Simulation summary

r2SCAN meta-GGA gives AgCu2PS4 (space group I-42m) a lattice constant a of 5.499 Å, a lattice constant c of 9.724 Å, a density of 4.452 g/cm³ and a mean distance to the nearest neighbour of 2.188 Å.
r2SCAN meta-GGA predicts that SnGe12Si (space group R3m) (at p = 4 GPa) has a lattice constant a of 3.977 Å, a lattice constant c of 68.28 Å, a density of 5.423 g/cm³, a mean distance to the nearest neighbour of 2.416 Å, a shortest distance from Ge to its first shell of neighbours of 2.366 Å and a longest distance from Ge to its first shell of neighbours of 2.595 Å.
r2SCAN meta-GGA predicts that Mo6Co7 (space group R-3m) (+0.8% uniaxial strain along [0001]) has a lattice constant a of 4.746 Å, a lattice constant c of 25.76 Å, a density of 9.798 g/cm³, a mean distance to the nearest neighbour of 2.474 Å, a shortest distance from Co to its first shell of neighbours of 2.351 Å and a longest distance from Co to its first shell of neighbours of 2.844 Å. Measurements on unstrained Mo6Co7 (W6Fe7 type (D8_5), R-3m) find a = 4.767, c = 25.65 Å (ideal composition, hexagonal axes, X-ray diffraction).
DFT (PBEsol) gives B4P3As (space group I-42m) (-3% uniaxial strain along [001]) a lattice constant a of 4.613 Å, a lattice constant c of 8.889 Å, a density of 3.706 g/cm³, a mean distance to the nearest neighbour of 1.957 Å, a shortest distance from As to its first shell of neighbours of 2.042 Å and a longest distance from As to its first shell of neighbours of 2.042 Å.
r²SCAN+rVV10 predicts that tin dibromide (space group Pnma) (+1.5% uniaxial deformation along [001]) has a lattice constant a of 8.483 Å, a lattice constant b of 4.185 Å, a lattice constant c of 10.61 Å, a density of 4.914 g/cm³, a mean distance to the nearest neighbour of 2.813 Å and a shortest distance from Sn to its first shell of neighbours of 2.780 Å. When SnBr2 (Pnma) is measured, a = 8.394, b = 4.237, c = 10.525 Å (X-ray powder diffraction, on the paper's own axes). When unstrained SnBr2 (Pnma) is measured, the density is 4.92 g/cm³.
r2SCAN meta-GGA gives Ag3Au5Al6 (space group Amm2) (at p = 7.5 GPa) a lattice constant a of 4.762 Å, a lattice constant b of 4.763 Å, a lattice constant c of 19.19 Å, a density of 11.22 g/cm³, a mean distance to the nearest neighbour of 2.629 Å and a shortest distance from Al to its first shell of neighbours of 2.570 Å.
r2SCAN meta-GGA gives PbSnTe2 (space group P4/mmm) a lattice constant a of 4.566 Å, a lattice constant c of 6.457 Å, a density of 7.168 g/cm³ and a mean distance to the nearest neighbour of 3.228 Å.
HSE06 hybrid DFT gives Pb5Mg2Se2Te5 (space group R3m) a lattice constant a of 4.405 Å, a lattice constant c of 76.20 Å, a density of 7.315 g/cm³, a mean distance to the nearest neighbour of 3.071 Å, a shortest distance from Se to its first shell of neighbours of 2.877 Å and a longest distance from Se to its first shell of neighbours of 3.137 Å.
r2SCAN meta-GGA predicts that Cu2CrSiSe4 (space group I-42m) has a lattice constant a of 5.735 Å, a lattice constant c of 10.46 Å, a density of 5.047 g/cm³ and a mean distance to the nearest neighbour of 2.353 Å.
r2SCAN meta-GGA gives lead(II) titanate (space group R-3c) a lattice constant a of 5.573 Å, a lattice constant c of 13.63 Å, a density of 8.232 g/cm³ and a mean distance to the nearest neighbour of 2.115 Å. Experiment gives PbTiO3 (P4mm) a density of 7.9 g/cm³ (single crystal).
r2SCAN meta-GGA predicts that Pb3Si13 (space group R3m) has a lattice constant a of 4.022 Å, a lattice constant c of 79.66 Å, a density of 4.405 g/cm³, a mean distance to the nearest neighbour of 2.402 Å, a shortest distance from Si to its first shell of neighbours of 2.334 Å and a longest distance from Si to its first shell of neighbours of 2.663 Å.
r²SCAN+D3(BJ) gives C20H8Cl4N2 (space group P21/c) (at p = 1 GPa) a lattice constant a of 3.738 Å, a lattice constant b of 11.93 Å, a lattice constant c of 16.78 Å, a density of 1.873 g/cm³, a mean distance to the nearest neighbour of 1.273 Å and a shortest distance from Cl to its first shell of neighbours of 1.715 Å.
r2SCAN meta-GGA predicts that titanium monosulphide (space group P-6m2) has a lattice constant a of 3.267 Å, a lattice constant c of 3.216 Å, a density of 4.465 g/cm³, a mean distance to the nearest neighbour of 2.479 Å, a shortest distance from Ti to its first shell of neighbours of 2.479 Å and a longest distance from Ti to its first shell of neighbours of 2.479 Å. Experiment gives it a = 3.287, c = 3.21 Å (powder). Experiment gives TiS (hexagonal, P63/mmc) a density of 4.46 g/cm³ (theoretical density).
r2SCAN meta-GGA predicts that Rb2PdPtO4 (space group C2) (ordered, space group Amm2) has a lattice constant a of 4.766 Å, a lattice constant b of 12.04 Å, a lattice constant c of 5.995 Å, a density of 5.177 g/cm³ and a mean distance to the nearest neighbour of 2.181 Å.
DFT (PBEsol) predicts that EuHCl (space group P4/nmm) (+1% uniaxial strain along [110]) has a lattice constant a of 3.932 Å, a lattice constant c of 6.763 Å, a density of 5.985 g/cm³, a mean distance to the nearest neighbour of 2.576 Å, a shortest distance from Eu to its first shell of neighbours of 2.393 Å and a longest distance from Eu to its first shell of neighbours of 2.393 Å. Measurements on unstrained EuHCl (PbFCl type, P4/nmm) find a = 4.074, c = 6.896 Å.
DFT (PBEsol) gives HfSe (space group P63/mmc) a lattice constant a of 3.410 Å, a lattice constant c of 7.393 Å, a density of 11.48 g/cm³ and a mean distance to the nearest neighbour of 2.701 Å.
DFT (PBEsol) gives PdFe5B2 (space group Immm) (non-spin-polarized) a lattice constant a of 2.649 Å, a lattice constant b of 5.247 Å, a lattice constant c of 11.12 Å, a density of 8.749 g/cm³ and a mean distance to the nearest neighbour of 2.069 Å.
HSE06 hybrid DFT gives Fr2HfF6 (space group P-3m1) a lattice constant a of 6.542 Å, a lattice constant c of 5.190 Å, a density of 6.375 g/cm³ and a mean distance to the nearest neighbour of 2.278 Å.
DFT (PBEsol) predicts that HfWTi2Si4 (space group Pmm2) has a lattice constant a of 3.031 Å, a lattice constant b of 8.196 Å, a lattice constant c of 4.889 Å, a density of 7.798 g/cm³ and a mean distance to the nearest neighbour of 2.615 Å.
r2SCAN meta-GGA gives UIrGa5 (space group P4/mmm) a lattice constant a of 4.311 Å, a lattice constant c of 6.676 Å, a density of 10.43 g/cm³, a mean distance to the nearest neighbour of 2.654 Å, a shortest distance from U to its first shell of neighbours of 2.933 Å and a longest distance from U to its first shell of neighbours of 3.338 Å. Measurements on it find a = 4.317, c = 6.745 Å (HoCoGa5 type, diffraction).
r²SCAN+rVV10 gives Ge2Sn3ZnO6 (space group P4mm) (at 2 GPa) a lattice constant a of 3.720 Å, a lattice constant c of 12.91 Å, a density of 6.159 g/cm³, a mean distance to the nearest neighbour of 2.082 Å, a shortest distance from Ge to its first shell of neighbours of 2.081 Å and a longest distance from Ge to its first shell of neighbours of 2.087 Å.
r²SCAN+D3(BJ) predicts that C3H20N4O10 (space group Fmm2) (at p = 1 GPa) has a lattice constant a of 6.813 Å, a lattice constant b of 15.66 Å, a lattice constant c of 10.47 Å, a density of 1.619 g/cm³, a mean distance to the nearest neighbour of 1.091 Å and a shortest distance from O to its first shell of neighbours of 0.976 Å. Experimentally, C3H20N4O10 (Fmm2) has a = 7.192, b = 15.891, c = 10.491 Å (diffraction, on the paper's own axes).
r2SCAN meta-GGA gives Zr8OsRu (space group P-1) (-1.6% uniaxial strain along [001]) a lattice constant a of 5.858 Å, a lattice constant b of 5.858 Å, a lattice constant c of 6.516 Å, a density of 8.219 g/cm³, a mean distance to the nearest neighbour of 2.817 Å and a shortest distance from Os to its first shell of neighbours of 2.814 Å.
r2SCAN meta-GGA predicts that Sr2AgAuBi2 (space group P-4m2) has a lattice constant a of 5.054 Å, a lattice constant c of 7.152 Å, a density of 8.163 g/cm³, a mean distance to the nearest neighbour of 3.080 Å, a shortest distance from Sr to its first shell of neighbours of 3.073 Å and a longest distance from Sr to its first shell of neighbours of 3.119 Å.